Calculated properties

Experimentally, Ca (Fm-3m) has a transverse speed of sound of 2.49 km/s. Experimentally, Ca (fcc (A1), Fm-3m) has a longitudinal speed of sound of 4180 m/s, or 4.18 km/s (348 K). Experimentally, Ca (fcc, Fm-3m) has a Debye temperature of 230 K (298 K, calorimetric).
Task: estimate the PBEsol result for hcp Ca (space group P63/mmc).
Answer: elastic constant C33 40.94 GPa, elastic constant C44 8.23 GPa, highest Gamma-point phonon wavenumber of the calculated cell 159.8 1/cm, polycrystalline longitudinal sound velocity 4.296 km s⁻¹, polycrystalline transverse sound velocity 2.353 km s⁻¹ and elastic Debye temperature θD 226.9 K

Task: estimate the optB88-vdW result for LiMg2AlSe4 (space group I-4).
Answer: elastic constant C33 56.78 GPa, elastic constant C44 24.40 GPa, ν_VRH 0.318, polycrystalline longitudinal sound velocity 4.520 km s⁻¹, polycrystalline transverse sound velocity 2.335 km s⁻¹ and elastic Debye temperature θD 265.4 K

Task: estimate the HSE06 result for CsAg2YCl6 (space group R-3).
Answer: elastic constant C33 18.59 GPa, elastic constant C44 3.57 GPa, ν_VRH 0.350, polycrystalline longitudinal sound velocity 2.503 km s⁻¹, polycrystalline transverse sound velocity 1.203 km s⁻¹ and elastic Debye temperature θD 123.8 K

Task: estimate the PBEsol result for Hf4CN2 (space group I4/mmm).
Answer: elastic constant C33 394.3 GPa, elastic constant C44 131.4 GPa, ν_VRH 0.268, polycrystalline longitudinal sound velocity 5.419 km s⁻¹, polycrystalline transverse sound velocity 3.051 km s⁻¹ and elastic Debye temperature θD 426.4 K

Q: What does PBEsol give for V4TiC4 (space group I4/m)?
A: The elastic constant C33 is 573.0 GPa, the elastic constant C44 is 140.6 GPa, the ν_VRH is 0.225, the polycrystalline longitudinal sound velocity is 9.152 km s⁻¹, the polycrystalline transverse sound velocity is 5.454 km s⁻¹ and the elastic Debye temperature θD is 837.3 K.

Task: estimate the PBEsol result for Hf2WGa3 (space group R-3m).
Answer: elastic constant C33 291.7 GPa, elastic constant C44 108.2 GPa, ν_VRH 0.261, polycrystalline longitudinal sound velocity 4.754 km s⁻¹, polycrystalline transverse sound velocity 2.706 km s⁻¹ and elastic Debye temperature θD 349.8 K

Task: estimate the PBEsol result for TiV2CN2 (space group I4mm).
Answer: elastic constant C33 574.1 GPa, elastic constant C44 164.0 GPa, direction-averaged Drude plasma frequency 5.808 eV, ab-plane unscreened plasma frequency 6.911 eV, Drude plasma frequency for light polarized along c 2.378 eV and orientation-averaged ρλ product 7.000 10⁻¹⁶ Ω m²

Task: estimate the PBEsol result for Nb3Mo5 (space group P-4m2).
Answer: elastic constant C33 432.2 GPa, elastic constant C44 76.51 GPa, ν_VRH 0.323, polycrystalline longitudinal sound velocity 6.177 km s⁻¹, polycrystalline transverse sound velocity 3.160 km s⁻¹ and elastic Debye temperature θD 418.1 K

Task: estimate the vdW-DF2 result for Zr2Ge (space group P4/nmm).
Answer: elastic constant C33 216.8 GPa, elastic constant C44 50.03 GPa and ν_VRH 0.299

Q: What does PBEsol give for CSi5 (space group P3m1)?
A: The elastic constant C33 is 264.5 GPa, the elastic constant C44 is 54.84 GPa, the ν_VRH is 0.264, the hardness (Vickers, empirical estimate) is 8.638 GPa, the polycrystalline longitudinal sound velocity is 8.368 km s⁻¹ and the polycrystalline transverse sound velocity is 4.741 km s⁻¹.

Q: What does HSEsol give for BNbO4 (space group I-4)?
A: The elastic constant C33 is 179.9 GPa, the elastic constant C44 is 49.67 GPa, the ν_VRH is 0.378, the polycrystalline longitudinal sound velocity is 8.684 km s⁻¹, the polycrystalline transverse sound velocity is 3.847 km s⁻¹ and the elastic Debye temperature θD is 494.5 K.

Task: estimate the PBEsol result for LaNi2Ge (space group R-3m).
Answer: elastic constant C33 138.6 GPa, elastic constant C44 15.42 GPa, direction-averaged Drude plasma frequency 4.867 eV, ab-plane unscreened plasma frequency 5.499 eV, Drude plasma frequency for light polarized along c 3.255 eV and orientation-averaged ρλ product 11.20 10⁻¹⁶ Ω m²

Task: estimate the PBEsol result for K3O4Cl (space group I4/mmm).
Answer: elastic constant C33 59.05 GPa, elastic constant C44 3.67 GPa, ν_VRH 0.318, polycrystalline longitudinal sound velocity 3.953 km s⁻¹, polycrystalline transverse sound velocity 2.044 km s⁻¹ and elastic Debye temperature θD 249.2 K

Task: estimate the r2SCAN result for Mn3PtN (space group P-4m2).
Answer: elastic constant C33 253.5 GPa, elastic constant C44 87.87 GPa, maximum site-projected spin moment 3.459 μ_B, ν_VRH 0.261, polycrystalline longitudinal sound velocity 4.901 km s⁻¹ and polycrystalline transverse sound velocity 2.786 km s⁻¹

Q: What does PBEsol give for InGaF6 (space group R-3)?
A: The elastic constant C33 is 87.87 GPa, the elastic constant C44 is 48.76 GPa, the ν_VRH is 0.079, the polycrystalline longitudinal sound velocity is 3.771 km s⁻¹, the polycrystalline transverse sound velocity is 2.549 km s⁻¹ and the elastic Debye temperature θD is 349.4 K.

Q: What does PBEsol give for YCo2BSi (space group I4mm)?
A: The elastic constant C33 is 192.9 GPa, the elastic constant C44 is 139.9 GPa, the direction-averaged Drude plasma frequency is 4.715 eV, the ab-plane unscreened plasma frequency is 3.793 eV, the Drude plasma frequency for light polarized along c is 6.157 eV and the orientation-averaged ρλ product is 11.70 10⁻¹⁶ Ω m².